## CrB-type YCo [Cmcm]
DFT-PBE results
volume: 20.5 Å³/atom

## Fe2O3 [P-3m1]
hybrid DFT (HSE06) results
volume: 10.7 Å³/atom
observed: Fe2O3 (R-3c): volume 10.04 Å³/atom (diffraction)